First-principles data

AuGeLa (P6₃mc)
functional: DFT (PBEsol)
remark: doubtful: the average over energy may be far from the value at the Fermi level itself, and can even change the other way
DOS near EF (about ±0.2 eV): 0.404 states/eV per atom

BrCu₂Ga₄IS₆ (P1), external pressure of 6 GPa
functional: DFT (PBEsol)
electron effective mass: 0.24 m_e

Co₂MgMn (R3̄m)
functional: DFT (PBEsol)
remark: doubtful
DOS near EF (about ±0.4 eV): 1.047 states/eV per atom
modulus of rigidity (Hill average): 71.12 GPa
E_VRH: 184.4 GPa
single-crystal elastic constant C11: 277.8 GPa
single-crystal elastic constant C12: 101.7 GPa
single-crystal elastic constant C13: 76.42 GPa

Al₄CuGdGe₂ (R3̄m)
functional: DFT (PBEsol)
ΔEf: -0.38 eV atom⁻¹

Al₉N₂Y₃ (P3̄m1)
functional: DFT (r2SCAN)
calculated density: 3.449 g/cm^3
nearest-neighbor distance averaged over all atoms: 2.451 Å
cell length a: 6.296 Å
lattice parameter c: 7.540 Å
mean first-shell distance ⟨R⟩ for the Y site: 2.970 Å

CuPdTi (P6/mmm)
functional: DFT (PBEsol)
DOS near EF (about ±0.4 eV): 1.031 states/eV per atom

AsGa₁₀N₈P (C222)
functional: PET-MAD-S 1.6 (machine-learned potential)
remark: without LO-TO splitting
maximum zone-center phonon frequency (no LO-TO splitting): 676 cm⁻¹

S₅Ta₂ (Cmmm)
functional: DFT (r2SCAN)
ΔEf: -0.76 eV atom⁻¹

O₁₂Sc₆W (R3̄), uniaxially strained by +2% along [11̄00]
functional: hybrid DFT (HSE06)
theoretical E_gap: 4.71 eV

CFC-13 (CClF₃) (Cmc2₁)
functional: r2SCAN+D3(BJ)
ΔEf: -1.54 eV atom⁻¹

AuCuHfIn (F4̄3m)
functional: PBEsol+SOC
DOS near EF (about ±0.2 eV): 0.345 states/eV per atom

Cs₃Na₃P₂ (P3m1)
functional: SG4
V/N: 38.4 A^3/atom

PdPtSi2 (P4mm), +1% uniaxial strain along [100]
functional: hybrid DFT (HSE06)
theoretical E_gap: 0.00 eV

Pb₃SSe₂ (P3̄m1)
functional: DFT-LDA
remark: doubtful: the gap is so narrow that the bands may be inverted
hole conductivity effective mass (directional harmonic mean): 0.112 m_e

CrTa₂Zn (P4/mmm)
functional: MACE-MPA-0 (machine-learned potential)
ΔEf: 0.03 eV atom⁻¹

B19 WIr (Pmma)
functional: PET-OMat-S (machine-learned potential)
ΔEf: -0.30 eV atom⁻¹

Ru3Ni5 (Cmmm)
functional: MACE-MPA-0 (machine-learned potential)
V/N: 12.1 A^3/atom

MoO₆Sr₃ (P2₁/c)
functional: DFT (r2SCAN)
remark: doubtful
hole conductivity effective mass (directional harmonic mean): 4.132 m_e

Cd7Se5Te2 (R3m)
functional: DFT (r2SCAN)
ΔEf: -0.68 eV atom⁻¹

TaSSe (R3m)
functional: rev-vdW-DF2
DOS near EF (about ±0.2 eV): 0.783 states/eV per atom
⟨vF⟩: 2.640 10⁵ m/s

CrCo2 (Cm), at 8 GPa
functional: DFT (PBEsol)
V/N: 10.0 A^3/atom

WSe2 (P-6m2), +5.4% shear strain between [11-20] and [1-100]
functional: GFN1-xTB (tight binding)
hole conductivity effective mass (directional harmonic mean): 0.925 m_e
E(ε) − E(0): 13.58 meV/atom
σ_shear: 4.139 GPa
lab value: WSe2 (monolayer, P63/mmc): hole mass 0.45 m_e (monolayer, temperature dependence of Shubnikov-de Haas oscillation amplitude)

AuCaGa (Pnma)
functional: DFT (r2SCAN)
V/N: 21.2 A^3/atom
lab value: volume 21.31 Å³/atom (diffraction)

Mo3WS12 (Cm)
functional: DFT (r2SCAN)
electron effective mass: 1.01 m_e